First-principles data

Compound  Symmetry  System  Method  Remark  Calculated least direct gap [eV]  measured
antifluorite potassium selenide  -  -  B3LYP  -  3.37  -
TiOCl  Pmmn  -  HSEsol  -  2.14  band gap = 1.8 eV
ZnTe  F-43m  -  r2SCAN0  -  3.21  band gap = 2.3 eV (300 K)
CuCd(SeO3)2  P21/c  -  AM05  -  0.83  -
K3Cu3Th2S7  Cmcm  -  optB86b-vdW  -  1.39  optical gap = 2.49 eV (at an unstated temperature, by optical spectroscopy)
zinc phosphorus trisulfide  No. 12  structure from r2SCAN with the rVV10 vdW correction  an optimally tuned hybrid with spin-orbit coupling  -  4.00  -
KPb2Cl5  P21/c  -  HSE06, corrected for spin-orbit coupling  it relaxed far from the starting structure  4.11  band gap = 4.79 eV (monoclinic)
magnesium plumbide  No. 225  -  B3LYP  -  0.89  -